DFT results

At the MS-B86bl level, FeCo7 (space group Fm-3m, no. 225) (under biaxial strain of +2% in the (001) plane) shows a volume of 11.1 A^3/atom.
According to DFT-PBEsol, RuAl3 (space group P6_3/mmc, no. 194) has a volume of 15.2 A^3/atom.
According to PET-OMAD-S (machine-learned potential), ordered Ge0.875Si0.125 (space group Cm, no. 8) (uniaxial [100] strain of +2.25%) has a volume of 22.7 A^3/atom.
According to GFN1-xTB (tight binding), TiSnPt2S8 (space group C2/m, no. 12) has a volume of 19.0 A^3/atom.
At the DFT (r2SCAN) level, ordered Cs0.5K0.5AlPb (space group P4mm, no. 99) shows a volume of 34.9 A^3/atom.
According to PET-OMat-S (machine-learned potential), Ru2Ni9As (space group P4/mmm, no. 123) has a volume of 11.6 A^3/atom.
According to SCAN+rVV10, SrCdCr2O8 (space group I-4m2, no. 119) has a volume of 14.1 A^3/atom.
According to DFT (r2SCAN), NbP2 (space group C2/m) has a volume of 16.1 A^3/atom.
At the DFT-PBEsol level, ZrAu3S4 (space group P-43m, no. 215) shows a volume of 25.3 A^3/atom.
According to r²SCAN+D3(BJ), ordered In0.625Ga0.375Se0.875S0.125 (space group P3m1, no. 156) (under biaxial strain of +0.8% in the (0001) plane) has a volume of 27.5 A^3/atom.
At the PET-OMat-S (machine-learned potential) level, Co4CuIn3 (space group P4/mmm, no. 123) shows a volume of 14.3 A^3/atom.
According to DFT (LDA), K2NiF4-type calcium orthosilicate has a volume of 10.3 A^3/atom. Experimentally, Ca2SiO4 (P21/c) has a volume of 12.32 Å³/atom (diffraction).